Computed values

Task: estimate the r2SCAN result for La$_5$Pd$_2$Ge$_5$ (space group C2/m, monoclinic).
Answer: mean atoms-in-molecules (AIM) basin volume for La 23.3 Å^3, mean atoms-in-molecules (AIM) basin volume for Pd 22.7 Å^3 and mean atoms-in-molecules (AIM) basin volume for Ge 28.5 Å^3

Task: estimate the r2SCAN result for Ba2ZnO2F2 (space group I4/mmm).
Answer: n(Ba 5p) per atom summed over filled states 5.9, occupied Ba 5p band center relative to the valence band maximum -12.69 eV, n(Zn 3d) per atom summed over filled states 9.9, occupied Zn 3d band center relative to the valence band maximum -6.21 eV, n(O 2p) per atom summed over filled states 5.3 and occupied O 2p band center relative to the valence band maximum -2.94 eV

Q: What does r2SCAN shifted to the HSE06 gap give for KYF4 (space group P31)?
A: The static index of refraction (electronic only) is 1.44, the optical dielectric constant is 2.08, the index of refraction at 589 nm is 1.45, the static electronic birefringence is 0.011, the birefringence at a wavelength of 589 nm is 0.012 and the reciprocal dispersive power is 100.

Q: What does r2SCAN give for Pm6CrSi2S14 (space group P1)?
A: The V$_{zz}$(Cr) is -5.85 ×10²¹ V/m², the asymmetry parameter of the electric field gradient at Cr is 0.15, the Cr quadrupolar coupling constant C$_Q$ (absolute value) is 21.2 MHz and the maximum chromium nuclear quadrupole resonance (NQR) frequency is 10.7 MHz.

Task: estimate the r2SCAN result for La$_2$Rh$_4$Sn$_3$As (space group P-4m2, tetragonal).
Answer: nearest-neighbour Rh–As distance 2.56 angstrom, nearest-neighbour Rh–Sn distance 2.56 angstrom and nearest-neighbour La–Sn distance 3.37 angstrom

Q: What does r2SCAN give for ZrNi$_2$Pt (space group P4/mmm, tetragonal)?
A: The second-order elastic constant C$_{11}$ is 317 GPa, the second-order elastic constant C$_{12}$ is 155 GPa, the second-order elastic constant C$_{13}$ is 151 GPa, the second-order elastic constant C$_{33}$ is 286 GPa, the second-order elastic constant C$_{44}$ is 109 GPa and the second-order elastic constant C$_{66}$ is 81.8 GPa.

Task: estimate the r2SCAN result for Pu$_2$O(PO$_4$)$_2$ (space group Cmce, orthorhombic).
Answer: net magnetic moment μ 0.62 μ_B/atom

Task: estimate the r2SCAN+rVV10 result for C$_4$H$_{14}$MoN$_2$S$_4$ (space group P-1, triclinic).
Answer: n(C 2p) per atom summed over filled states 3.0, occupied C 2p band center relative to the valence band maximum -5.43 eV, n(S 3p) per atom summed over filled states 4.6 and occupied S 3p band center relative to the valence band maximum -1.45 eV

Q: What does r2SCAN give for Hf4FePd15 (space group P4/mmm)?
A: The net magnetic moment μ is 0.00 μ_B/atom.

Task: estimate the r2SCAN+U+rVV10 result for Cs$_2$VBr$_5$ (space group I4mm, tetragonal).
Answer: mean atoms-in-molecules (AIM) basin volume for Cs 38.3 Å^3, mean atoms-in-molecules (AIM) basin volume for V 11.5 Å^3 and mean atoms-in-molecules (AIM) basin volume for Br 39.0 Å^3

Task: estimate the HSE06 result for La2CoTi3O10 (space group I-4m2).
Answer: highest Co on-site moment magnitude within atom-centered spheres 2.60 Bohr magnetons

Task: estimate the r2SCAN+U+rVV10 result for WK2Br6 (space group I4/m, tetragonal).
Answer: in-plane electron effective mass m*$_{ab}$ 0.88 m₀

Task: estimate the r2SCAN result for PtSnO$_4$ (space group I4$_1$md, tetragonal).
Answer: effective hole mass parallel to the ab plane 2.6 m₀ and c-axis hole effective mass 3.5 m₀

Q: What does r2SCAN give for Zr$_5$Co$_3$ (space group P6$_3$/mcm, hexagonal)?
A: The formation energy from the elements is -0.12 eV/atom.

Task: estimate the r2SCAN result for delafossite PrCuO$_2$.
Answer: O quadrupolar coupling constant C$_Q$ (absolute value) 3.04 MHz and maximum oxygen nuclear quadrupole resonance (NQR) frequency 0.911 MHz

Task: estimate the r2SCAN result for CePt$_2$Si$_2$ (space group P4/nmm, tetragonal).
Answer: magnitude of the Ce spin magnetic moment with spin-orbit coupling 0.83 Bohr magnetons

Task: estimate the r2SCAN+rVV10 result for Li$_3$Nd$_2$SmTe$_6$ (space group C2/m, monoclinic).
Answer: electron effective mass m$_e$* along the a direction 0.36 m₀, conduction-band effective mass along b 0.36 m₀ and electron effective mass perpendicular to the ab plane 0.44 m₀

Task: estimate the r2SCAN result for ThTiAsO (space group P4/nmm, tetragonal).
Answer: nearest-neighbour Th–O distance 2.40 angstrom and nearest-neighbour Ti–As distance 2.66 angstrom

Q: What does r2SCAN+rVV10 give for CsAgZrSeS$_2$ (space group P2$_1$/m, monoclinic)?
A: The hull distance is 0.0 meV/atom, the E$_{coh}$ per atom is 4.52 eV/atom and the density ρ is 4.98 g cm⁻³.

Measurements on Mn3O4 (hausmannite, I41/amd) find an ordered moment of 4.34 μB (for Mn, 4.7 K, tetrahedral A site).
Task: estimate the r2SCAN+U result for Mn3O4 (space group Pbcm).
Answer: largest magnetic moment from the spin density integrated over an atomic sphere 4.21 Bohr magnetons and energy of the most stable non-altermagnetic spin configuration with respect to the most stable altermagnetic one -15 meV per magnetic atom

Task: estimate the HSE06 result for Mn$_2$TeS$_6$ (space group C2/m, monoclinic).
Answer: theoretical minimum direct energy gap 0.58 eV

In experiments on ZnPtF6 (R-3), the volume is 12.37 Å³/atom (diffraction).
Task: estimate the r2SCAN result for ZnPtF$_6$ (space group P-31c, trigonal).
Answer: volume per atom 12.1 A^3/atom

Q: What does r2SCAN give for SrBiO2(NO3) (space group Cm)?
A: The volume per atom is 15.0 A^3/atom.

Q: What does r2SCAN give for Sr$_2$NiPt$_4$Si$_3$ (space group P-4m2, tetragonal)?
A: The plasma frequency is 3.45 eV, the root-mean-square Fermi velocity is 4.00 ×10⁵ m/s, the ρλ is 18.0 ×10⁻¹⁶ Ω m², the lowest Drude plasma frequency is 1.83 eV, the ħω_p (max) is 4.02 eV and the ρλ along the most favorable axis is 13.5 ×10⁻¹⁶ Ω m².

Q: What does r2SCAN give for Y$_8$Ge$_5$As (space group I-4, tetragonal)?
A: The n(Y 4d) per atom summed over filled states is 2.0, the occupied Y 4d band center relative to the Fermi level is -2.53 eV, the n(Ge 4s) per atom summed over filled states is 1.4, the occupied Ge 4s band center relative to the Fermi level is -8.50 eV, the n(Ge 4p) per atom summed over filled states is 3.2 and the occupied Ge 4p band center relative to the Fermi level is -2.22 eV.

Q: What does r2SCAN give for Y$_5$Re$_2$O$_{12}$ (space group C2/m, monoclinic)?
A: The hull distance is 0.0 meV/atom, the E$_{coh}$ per atom is 6.86 eV/atom, the density ρ is 6.74 g cm⁻³ and the formation energy with SOC is -3.176 eV/atom.

Task: estimate the r2SCAN+rVV10 result for Fr$_2$PbTe$_2$ (space group Ibam, orthorhombic).
Answer: volume per atom 51.4 A^3/atom

Q: What does r2SCAN + SOC give for Na$_6$HCl$_5$ (space group C2/m, monoclinic)?
A: The spin splitting ΔE$_{VB}$ is 0.00 meV, the spin-splitting parameter α of the valence band is 0.00 eV Å, the conduction-band spin splitting Δ$_c$ is 0.00 meV and the conduction-band spin-splitting coefficient α is 0.00 eV Å.

Q: What does r2SCAN give for SrAu$_6$Zn$_3$ (space group P2$_1$/c, monoclinic)?
A: The plasma frequency is 4.30 eV, the root-mean-square Fermi velocity is 6.87 ×10⁵ m/s, the ρλ is 19.3 ×10⁻¹⁶ Ω m², the lowest Drude plasma frequency is 4.08 eV, the ħω_p (max) is 4.44 eV and the ρλ along the most favorable axis is 18.2 ×10⁻¹⁶ Ω m².

Task: estimate the r2SCAN result for Sr$_3$Au$_2$Zn$_4$ (space group C2/m, monoclinic).
Answer: imaginary part of the interband dielectric function at 3 eV 3.8 and imaginary part of the interband dielectric function at 5 eV 3.9

Task: estimate the r2SCAN+rVV10 result for Nd$_2$BiN (space group P4/nmm, tetragonal).
Answer: G 26.5 GPa, Young's modulus E 70.6 GPa, ν 0.33, density ρ 8.21 g cm⁻³, modulus of hydrostatic compression 68.6 GPa and universal anisotropy 4.4

Task: estimate the r2SCAN result for EuV$_2$PoO$_8$ (space group I-4m2, tetragonal).
Answer: net magnetic moment μ 0.58 μ_B/atom